Calculated properties

Within PBE+D4, Ga2B4N3P3 [Cm] is found to have a density of states within about 0.4 eV of the Fermi level of 0.085 states/eV per atom.

Within AM05, MnTiO3-I is found to have a calculated band gap of 1.16 eV.

dhcp Co [P63/mmc] was studied in EAM (force field), where its energy relative to the I4/mmm structure equals -59.80 meV/atom.

CdSn2O3 [C2/m] (-1.2% uniaxial strain parallel to [010]) was studied in r2SCAN, where its hole mass (harmonic mean over directions) equals 1.625 m_e, its energy relative to the unstrained cell equals 1.249 meV/atom and its uniaxial stress, positive in tension equals -1.881 GPa.

Experiment gives Ba3B2N4 (P212121) a volume of 19.25 Å³/atom (diffraction). Ba3B2N4 [P212121] was studied in PET-MAD-S 1.6+D3(BJ) (machine-learned potential), where its volume equals 19.1 Å³ per atom.

Measurements on MoTe2 (P63/mmc) find a density of 7.7 g/cm³. 3R-MoTe2 was studied in rVV10, where its density equals 7.291 g/cm³, its mean distance to the nearest neighbour equals 2.765 Å, its lattice constant a equals 3.605 Å, its lattice constant c equals 21.32 Å and its mean distance from the Te site to its 3 nearest neighbours equals 2.766 Å.

Si2GeN4 [P21/m] (under uniaxial strain of +2% in the [010] direction, other dimensions fixed) was studied in GFN1-xTB (tight binding), where its hole mass (harmonic mean over directions) equals 2.043 m_e, its energy relative to the unstrained cell equals 4.865 meV/atom and its uniaxial stress, positive in tension equals 6.524 GPa.

Measurements on unstrained VRh2Sn (I4/mmm) find a volume of 15.04 Å³/atom (diffraction). VRh2Sn [I4/mmm] (biaxial ε∥ = -0.5%, (001) plane) was studied in r2SCAN, where its volume equals 15.2 Å³ per atom.

NiZnInAs [P3m1] was studied in PBE, where its lowest optical phonon at the zone centre (negative if imaginary) equals 101.8 cm⁻¹.

rhombohedral PbZrO3 [R3m] was studied in HSE06, where its calculated smallest direct gap equals 4.173 eV.

Within MACE-MPA-0 (machine-learned potential), Mg2HfTiO6 [P4/mmm] is found to have a lowest optical phonon at the zone centre (negative if imaginary) of -226.1 cm⁻¹.

Within PBEsol, NiCoAl2 [P4/mmm] (in the unit cell of RuCoAl2) is found to have a lowest optical phonon at the zone centre (negative if imaginary) of 167.8 cm⁻¹.

In experiments on unstrained TlBr (Pm-3m), the zone-centre TO phonon is 43 cm⁻¹ (infrared reflectivity oscillator fit). Within PBEsol, NaCl-type TlBr (under uniaxial strain of +2.4% in the [001] direction, other dimensions fixed) (remark: without LO-TO splitting) is found to have a top optical phonon of 59 cm⁻¹.

In the lab, unstrained Li2AgBi (F-43m) shows a volume of 19.10 Å³/atom (diffraction). Within PBEsol, Li2AgBi [F-43m] (+0.5% uniaxial strain parallel to [001]) is found to have a volume of 19.0 Å³ per atom.

Within PBEsol, HfCoSi [F-43m] is found to have a density of states within about 0.2 eV of the Fermi level of 1.447 states/eV per atom, a mean Fermi velocity of 1.714 10⁵ m/s, a spin polarisation near the Fermi level of -24.25 %, a shear modulus (Hill average) of 49.81 GPa, a Young's modulus (Hill average) of 135.8 GPa and an elastic constant C11 of 264.9 GPa.

Ga2AlN3 [Imm2] was studied in r²SCAN+rVV10+SOC, where its hole mass (harmonic mean over directions) equals 0.495 m_e.